First-principles data

strontium titanium lead oxide (SrTi2PbO6) [P4/mmm], at 2 gigapascals by PBE -> mean atomic volume 12.2 A^3/atom
perovskite KNiF3 [Pm-3m], +0.8% biaxial strain in the (001) plane by CHGNet 0.3.0+D3(BJ) (machine-learned potential) -> mean atomic volume 13.2 A^3/atom
ordered Al0.5Ga0.5 [P4/mmm], at 2 gigapascals by MACE-MPA-0 (machine-learned potential) -> mean atomic volume 16.8 A^3/atom
tungsten trisulfide (WS3) [Pm-3m], -1.2% isotropic strain within the (111) plane by optB88-vdW -> mean atomic volume 25.5 A^3/atom
copper zinc aluminum arsenide (CuZnAlAs2) [Pmmm] by PBE -> mean atomic volume 20.1 A^3/atom
strontium zirconium titanium oxide (Sr2ZrTiO6) [I4/m] by rigid-ion Morse (force field) -> mean atomic volume 13.1 A^3/atom
LiSbSe2 [Fddd] by PBE -> mean atomic volume 23.4 A^3/atom
cadmium mercury telluride (CdHg2Te3) [P3m1] by LDA -> mean atomic volume 34.1 A^3/atom
scandium yttrium oxide (Sc4Y2O9) [R3] by MACE-MPA-0 (machine-learned potential) -> mean atomic volume 12.3 A^3/atom
lead bismuth niobium oxide (Pb2BiNbO6) [P4/mmm], at 6 gigapascals by PBEsol -> mean atomic volume 14.4 A^3/atom
In4PAsSb2 [R3m], -1% isotropic strain within the (0001) plane by SevenNet-0 (machine-learned potential) -> mean atomic volume 31.9 A^3/atom
ordered Sn0.25Si0.25Ge0.5 [P3m1], +1.6% isotropic strain within the (0001) plane by PBE -> mean atomic volume 26.5 A^3/atom
intermetallic Li2RhAl [F-43m] by PET-MAD-S 1.6 (machine-learned potential) -> mean atomic volume 13.2 A^3/atom; vs observed: volume = 13.57 Å³/atom (diffraction)
WMoS2Se2 [P-6m2] by PBE+D3(BJ) -> mean atomic volume 18.5 A^3/atom
Sn8C7Ge [P3m1] by LDA -> mean atomic volume 17.1 A^3/atom
intermetallic Mg7Li [P-6m2] by PBEsol -> mean atomic volume 22.0 A^3/atom
CrCS [Pmn21], -1.5% uniaxial strain along [001] by PBEsol -> mean atomic volume 10.7 A^3/atom
NbWO4 [P21/c] by PBE -> mean atomic volume 10.7 A^3/atom
copper (Cu) [Fm-3m] by rSCAN -> mean atomic volume 11.5 A^3/atom; vs observed: volume = 11.58 Å³/atom (diffraction)
monteponite (cadmium oxide) by WC -> mean atomic volume 12.9 A^3/atom; vs observed: volume = 12.95 Å³/atom (diffraction)
Ge2Si3 [R-3m], +1.5% biaxial strain in the (11-20) plane by PBE -> mean atomic volume 22.2 A^3/atom
zirconium nitride (ZrN) [P6_3/mmc], -0.5% axial strain in the [0001] direction by r²SCAN -> mean atomic volume 12.0 A^3/atom; vs observed: unstrained ZrN (Fm-3m): volume = 11.99 Å³/atom (diffraction)
Cd4SSeTe2 [Pm], at 0.5 gigapascals by MACE-MPA-0 (machine-learned potential) -> mean atomic volume 31.7 A^3/atom
tetragonal zirconium dihydride by r²SCAN -> mean atomic volume 9.2 A^3/atom; vs observed: volume = 9.09 Å³/atom (diffraction)